Computed values

Ti3Nb3Al2C4 (P-3m1), +2% biaxial strain in the (0001) plane; DFT (PBE); density of states within about 0.4 eV of the Fermi level: 0.320 states/eV per atom
rhombohedral ordered Sn0.5Ge0.25Si0.25 (R3m), +3.6% biaxial strain parallel to (0001); PBE0; calculated band gap: 0.81 eV
monoclinic ordered Ge1.5Si1.5N4 (Pm), +0.75% biaxial strain parallel to (001); DFT (r2SCAN); hole mass (harmonic mean over directions): 1.221 m_e; energy relative to the unstrained cell: 1.504 meV/atom; mean in-plane stress, positive in tension: 3.099 GPa
ε-InSe; DFT (LDA); calculated band gap: 0.20 eV [lab value: band gap 1.31 eV (4 K, near-band-edge photoluminescence peak)]
alpha-BiB3O6, +2.25% biaxial strain parallel to (100); DFT (PBE); energy relative to the unstrained cell: 2.129 meV/atom; mean in-plane stress, positive in tension: 1.204 GPa
hexagonal AlN (P6_3/mmc); DFT (PBEsol); calculated band gap: 4.71 eV [lab value: AlN (P63mc): band gap 6.1 eV]
orthorhombic In2V2Be (Cmce); DFT (PBE); energy of formation: 0.15 eV per atom
trigonal CuSb2GaS5 (P3m1); PBE+D3(BJ); energy of formation: -0.36 eV per atom
trigonal TiAsCl (P3m1); DFT (LDA) (remark: without LO-TO splitting); top optical phonon: 329 cm⁻¹
Ge2SSe (Pmn21); PET-OMat-S (machine-learned potential) (remark: doubtful: it includes the strain energy of another functional's geometry); energy relative to the Pm order: 1.352 meV/atom
BiSb3S6, 2D sheet; AM05; ionization potential: 5.75 eV
monoclinic ordered W0.25Mo0.75S3 (Pm); rVV10; volume: 24.9 Å³ per atom
rhombohedral ordered Sn0.2Si0.8C (R3m), +2.4% biaxial strain parallel to (10-10); PET-OMAD-S (machine-learned potential); volume: 11.8 Å³ per atom
orthorhombic ordered HgS0.8Se0.2 (Immm); DFT (PBE); energy of formation: 0.04 eV per atom
β-Sn3N4 (P6_3/m); DFT (PBE) (remark: without LO-TO splitting); top optical phonon: 714 cm⁻¹
orthorhombic Pb2Cs2ClBr5 (Fmm2), -2.4% biaxial strain parallel to (010); DFT (PBEsol); hole mass (harmonic mean over directions): 0.231 m_e; energy relative to the unstrained cell: 5.723 meV/atom; mean in-plane stress, positive in tension: -1.050 GPa
tetragonal TiBaO3, ε_[001] = -0.5%, uniaxial; DFT (PBE) (remark: doubtful); hole mass (harmonic mean over directions): 1.268 m_e
SOD-MgO, (001) biaxial strain, ε∥ = -3%, ε⊥ = 0; PBE0; calculated smallest direct gap: 5.184 eV [lab value: unstrained MgO (rock salt, Fm-3m): band gap 7.7 eV]
rhombohedral GaIn2Sc2N5 (R3m); DFT (PBEsol); hole mass (harmonic mean over directions): 0.446 m_e
trigonal HgZn2S2Se (P3m1); MACE-MPA-0 (machine-learned potential); lowest optical phonon at the zone centre (negative if imaginary): 32.75 cm⁻¹
rhombohedral TaHfCSi (R3m), +1.2% biaxial strain parallel to (0001); DFT (PBE); strain normal to the (0001) plane: -1.618 %
tetragonal AuHf2 (I4/mmm), +3% biaxial strain parallel to (001); DFT (LDA); density of states within about 0.2 eV of the Fermi level: 0.480 states/eV per atom; mean Fermi velocity: 3.971 10⁵ m/s
ReWS4, 2D sheet; DFT (PBEsol); energy of formation: -0.63 eV per atom
tetragonal Ru2LaKO6 (P4/mmm), +2.4% shear, axes [110] and [001]; MACE-MPA-0 (machine-learned potential); energy relative to the unstrained cell: 1.410 meV/atom; shear stress: 1.476 GPa